Compound & Space group & Case & Theory & Remark & Computed band gap [eV] & lab value \\
\hline
Pb2GeSn & P3m1, #156 & - & revPBE & - & 0.00 & - \\
scheelite-type KTcO4 & - & at 3 gigapascals & HSE06 & - & 4.63 & - \\
Zn3S2Se & P-3m1 & - & HSEsol & - & 0.00 & - \\
AuZn4Al5 & Cm & on the lattice of AuCu4Al5 & SCAN & - & 0.00 & - \\
ZrPtAs2Cl2 & P2/m, #10 & at 3 gigapascals & r2SCAN+D3(BJ) & - & 0.00 & - \\
CrOCl & - & nanosheet & PBE & - & 0.78 & - \\
NaCuBr2 & P4/mmm, #123 & - & WC & - & 0.00 & - \\
Pt2Si & P-62m, #189 & +3.6% [0001] uniaxial strain, lateral dimensions fixed & PBE & - & 0.00 & - \\
In2AlAs3 & P3m1, #156 & -2.4% [11-20] uniaxial strain & B3LYP & - & 1.20 & - \\
ZnO & P4_2/mnm, #136 & - & GW (G0W0@PBE) & - & 1.68 & ZnO (P63mc): band gap = 3.24 eV (powder, diffuse reflectance) \\
Ge4S3Se5 & C2 & +2% biaxial strain in the (001) plane & optB88-vdW & - & 1.49 & - \\
Sn2SSe & - & sheet & PBEsol & doubtful: the k-points may have missed a band edge, or a crossing of bands & 0.96 & - \\
Ga7Sb6As & R3m, #160 & - & LDA & - & 0.00 & - \\
CaFCl & P6_3/mmc, #194 & -1% biaxial strain parallel to (11-20) & PBE & - & 5.56 & - \\
Cd3HgSe4 & Pm & - & LDA & - & 0.00 & - \\
InAlN2 & P3m1 & - & RPBE & - & 0.64 & Al0.5In0.5N (alloy, wurtzite, P63mc): optical gap = 2.56 eV (film, sputtered on sapphire, degenerate n-type 10^20-10^21 cm-3, Burstein-Moss shifted) \\
HfZrN2 & Pmma & - & PBE+rVV10L & - & 0.00 & - \\
BeO & P4_2/mnm, #136 & - & GW (G0W0@PBE) & - & 9.95 & BeO (P63mc): band gap = 10.6 eV \\
GaAlB2N4 & Cm & - & PBE & - & 4.01 & - \\
wurtzite GaAs & P63mc & - & HSE06 & - & 1.38 & GaAs (zincblende, F-43m): band gap = 1.43 eV \\
Li4SrSe2Br2 & P4/mmm, #123 & +1.5% [110] uniaxial strain, lateral dimensions fixed & PBE & - & 2.70 & - \\
Mn2Cu3 & C2/m, #12 & +3% biaxial (001) strain at constant perpendicular cell length & PBEsol & - & 0.00 & - \\
Ir3Ge7-type Mo3Sb7 & - & +1.5% [111] uniaxial strain, lateral dimensions fixed & r²SCAN & - & 0.00 & - \\
Ag5LiF6 & P-3m1, #164 & - & PBEsol & - & 0.00 & - \\